Computed values

KLiTa₂O₆ (space group Cmmm)
functional: DFT-PBEsol
lattice constant a: 7.863 Å
length of lattice vector b: 7.921 Å
lattice parameter c: 3.963 Å
crystal density: 6.780 g/cm^3
average nearest-neighbor distance: 2.116 Å

Li2W2O7 (space group P-1), +1% biaxial strain in the (001) plane
functional: optB88-vdW
volume: 13 Å3/atom
experiment: unstrained Li2W2O7 (P-1): volume = 12.26 Å³/atom (diffraction)

Ba₂AlSbO₆ (space group P4/mmm)
functional: SevenNet-l3i5 (machine-learned potential)
VRH shear modulus G: 98.83 GPa
Hill Young's modulus E_H: 239.1 GPa
stiffness matrix element C11: 260.4 GPa
stiffness matrix element C12: 84.65 GPa
stiffness matrix element C13: 87.42 GPa
stiffness matrix element C33: 203.6 GPa

ZnO (space group F-43m)
functional: PET-OMAD-S (machine-learned potential)
VRH shear modulus G: 38.50 GPa
Hill Young's modulus E_H: 106.0 GPa
stiffness matrix element C11: 169.1 GPa
stiffness matrix element C12: 129.8 GPa
stiffness matrix element C44: 60.27 GPa
experiment: ZnO (P63mc): shear modulus = 45.6 GPa (polycrystal, 298 K), Young's modulus = 127 GPa (ceramic, 298 K, extrapolated to zero porosity)

zirconium carbosulfide MAX phase (space group P6₃/mmc), +2.4% biaxial strain in the (11-20) plane
functional: DFT-r2SCAN
perpendicular strain ε_⊥ along the (112̄0) normal: -1.344 %

Au₃Al (space group Pm3̄m)
functional: DFT-PBEsol
crystal density: 15.57 g/cm^3
average nearest-neighbor distance: 2.856 Å
lattice constant a: 4.039 Å
mean Al-site bond distance (CN = 12): 2.856 Å

AlB5N6 (space group P-62m)
functional: rVV10
remark: doubtful
lattice parameter c: 6.556 Å

AuAg₃ (space group Cmmm), +3.6% shear strain between [010] and [100]
functional: DFT-r2SCAN
electronic density of states near the Fermi level (within about 0.2 eV): 0.262 states/eV per atom

AlF3 (space group Pm-3m), +0.75% biaxial strain in the (111) plane
functional: GW (G0W0@PBEsol)
calculated E_g^dir: 13.25 eV
experiment: unstrained AlF3 (R-3c): band gap = 11.0 eV (approximate value)

SrScB₄C₄ (space group P4/m)
functional: DFT-PBE
electronic density of states near the Fermi level (within about 0.2 eV): 0.115 states/eV per atom

WC-type MoN (space group P-6m2)
functional: optB88-vdW
electronic density of states near the Fermi level (within about 0.2 eV): 0.572 states/eV per atom
average electron speed at the Fermi level: 5.993 10⁵ m/s
energy per atom referenced to the P63mc structure: 98.73 meV atom⁻¹

HfSSe, freestanding sheet, +1% biaxial strain in its plane
functional: DFT-PBEsol
strain energy: 2.052 meV atom⁻¹
mean normal membrane stress (tension positive): 0.901 N/m

ZrAg5 (space group F-43m)
functional: DFT-PBEsol
volume: 18 Å3/atom

CsCl-type CuZr, +3% biaxial strain in the (111) plane, other dimensions held
functional: DFT-PBEsol
calculated electronic band gap: 0.0 eV

Ga3N2Sb (space group P3m1), +0.75% biaxial strain in the (0001) plane
functional: rev-vdW-DF2
remark: doubtful: the k-mesh, or the interpolation on it, may be too coarse
electronic density of states near the Fermi level (within about 0.2 eV): 0.189 states/eV per atom

SnGeSi4 (space group C222)
functional: PET-MAD-S 1.6 (machine-learned potential)
bulk modulus B: 75 GPa